Computed values

* ZrSiC2 (space group P3m1), biaxial ε_∥ = +2.4%, (0001) plane: DFT (PBEsol) calculated bandgap energy 0.99 eV
* intermetallic Cu5Ag (space group P2/m): EAM (force field) highest Gamma-point phonon wavenumber of the calculated cell 244.6 cm-1
* HfTiSe2Te2 (space group P-3m1), +1.5% uniaxial strain along [11-20], other dimensions held: r²SCAN+D3(BJ) mean nearest-neighbour distance 2.719 Å, smallest first-neighbour distance of hafnium 2.843 Å, longest Hf bond length in the first coordination shell 2.852 Å
* Si3C (space group R3m), P = 5 GPa: DFT (LDA) volume per atom 13.5 Å3/atom
* NiSb2 (space group Fm-3m): optB88-vdW calculated bandgap energy 0.00 eV
* lithium tantalum fluoride (LiTaF6) (space group Fm-3m), fixed LiVF6 cell: r²SCAN+D3(BJ)-ATM static dielectric constant ε_0 5.1
* BaSb2O6 (space group P4/mmm), biaxial ε_∥ = -2%, (001) plane: DFT (PBEsol) volume per atom 13.7 Å3/atom [measured: unstrained BaSb2O6 (P-31m): volume 15.59 Å³/atom (294 K, diffraction)]
* ThNBr (space group P4/nmm), biaxial ε_∥ = -1%, (001) plane: DFT (r2SCAN) (remark: without LO-TO splitting) highest Γ-point phonon frequency 595 cm-1
* potassium gold iodide (K3Au2I) (space group P4/mmm): DFT (PBEsol) conduction-band effective mass 0.32 m0
* zinc aluminum sulfide (Zn5Al2S8) (space group I-4m2): DFT (PBEsol) lowest Γ-point phonon frequency excluding acoustic modes (imaginary reported as negative) 63.71 cm-1, direction-averaged optical dielectric constant 5.781, isotropic average of the lattice thermal conductivity tensor at room temperature 11.16 W m⁻¹ K⁻¹, lattice thermal conductivity perpendicular to the c axis at room temperature 10.85 W m⁻¹ K⁻¹, κ_ph ∥ c at room temperature 11.77 W m⁻¹ K⁻¹, Tr(κ_L)/3 at room temperature with zero isotopic mass variance 11.54 W m⁻¹ K⁻¹
* lithium lanthanum aluminum oxide (Li2LaAlO4) (space group I-42m), biaxial ε_∥ = +0.8%, (110) plane: hybrid DFT (HSE06) calculated bandgap energy 6.56 eV
* Al3P2As (space group P-4m2), P = 4 GPa: DFT (r2SCAN) volumetric strain -4.171 %
* intermetallic MgAu5Al (space group P4/mmm): r²SCAN+SOC heat of formation -0.39 eV atom⁻¹
* LaInS2 (space group R-3m): vdW-DF3-opt2 heat of formation -1.38 eV atom⁻¹
* Sc4CS3 (space group Cmmm): TM electronic density of states near the Fermi level (within about 0.2 eV) 0.319 states/eV per atom
* Li2Be2PSb (space group P4mm), fixed Li2Be2PAs cell: hybrid DFT (HSE06) calculated E_g^dir 1.474 eV
* ScLiSSe (space group R3m): hybrid DFT (HSE06) density 3.193 g/cc, mean nearest-neighbour distance 2.475 Å, a 3.807 Å, lattice parameter c 20.25 Å, average of the 4 shortest interatomic distances from the Li site 2.554 Å
* intermetallic PtAg3 (space group Pm-3m): DFT (r2SCAN) (remark: doubtful) electronic density of states near the Fermi level (within about 0.2 eV) 0.254 states/eV per atom
* intermetallic IrNiCu (space group I4mm), P = 2.5 GPa: DFT (PBEsol) calculated bandgap energy 0.00 eV
* magnesium lanthanum titanium oxide (MgLa2TiO6) (space group R-3): DFT (r2SCAN) (remark: without LO-TO splitting) highest Γ-point phonon frequency 729 cm-1 [measured: MgLa2TiO6 (P21/c): highest zone-centre phonon 722.2 cm⁻¹ (powder, Raman)]
* Al7P2As3Sb2 (space group R3m), +3% equibiaxial strain in (10-10), other strain components zero: PET-MAD-S 1.6 (machine-learned potential) ΔE vs. the undeformed cell 20.09 meV atom⁻¹, mean in-plane stress (negative in compression) 4.250 GPa
* indium gallium arsenide (In4GaAs5) (space group Imm2): PET-OMat-S (machine-learned potential) (remark: without LO-TO splitting) highest Γ-point phonon frequency 228 cm-1 [measured: In0.8Ga0.2As (alloy, F-43m): highest zone-centre phonon 250 cm⁻¹ (far-infrared reflectivity)]
* Ba2Ga3Si (space group P6/mmm), -1% biaxial strain in the (11-20) plane: DFT (PBEsol) lowest Γ-point phonon frequency excluding acoustic modes (imaginary reported as negative) 62.47 cm-1
* silver aluminum selenide (AgAlSe2) (space group P42/m): DFT (LDA) heat of formation -0.47 eV atom⁻¹
* Sc4SnN2S (space group P-6m2): vdW-DF2 volume per atom 16.7 Å3/atom
* TaWSe3Te (space group P3m1), biaxial ε_∥ = +1.5%, (0001) plane: r²SCAN+rVV10 lowest Γ-point phonon frequency excluding acoustic modes (imaginary reported as negative) 19.03 cm-1
* intermetallic TiIr4Pt (space group F-43m): DFT (PBEsol) ν_H 0.336, aggregate compressional wave velocity V_P 4.851 km s⁻¹, polycrystalline transverse sound velocity 2.411 km s⁻¹, elastic-constant Debye temperature T_D 323.5 K
* AgBiOSe (space group P4/nmm), +3% biaxial strain in the (110) plane, other dimensions held: DFT (r2SCAN) lowest Γ-point phonon frequency excluding acoustic modes (imaginary reported as negative) -54.14 cm-1
* MgCoGe (space group P4/nmm), +1.5% biaxial strain in the (001) plane: optPBE-vdW electronic density of states near the Fermi level (within about 0.2 eV) 0.750 states/eV per atom, ΔE vs. the undeformed cell 3.359 meV atom⁻¹, mean in-plane stress (negative in compression) 2.139 GPa
* GaAl2P2As (space group I-4m2): DFT (r2SCAN) orientationally averaged effective hole mass (harmonic average) 0.283 m0
* Ga5PAsSb3 (space group R3m), +1.5% [11-20] uniaxial strain, lateral dimensions fixed: DFT (r2SCAN) ΔE vs. the undeformed cell 1.887 meV atom⁻¹, uniaxial stress (tension positive) 1.568 GPa
* L12 PtPd3, biaxial ε_∥ = -2%, (001) plane: DFT (PBEsol) lowest Γ-point phonon frequency excluding acoustic modes (imaginary reported as negative) 134.2 cm-1